{"formula": "hcp Hf", "sg": "P63/mmc", "xc": "DFT-PBEsol", "lattice parameter a [Å]": 3.157, "unit-cell edge length c [Å]": 4.993, "D_calc [g cm⁻³]": 13.76, "mean NN distance [Å]": 3.091, "measured": "a = 3.195, c = 5.051 Å, density 13.28 g/cm³ (hexagonal, 293 K)"}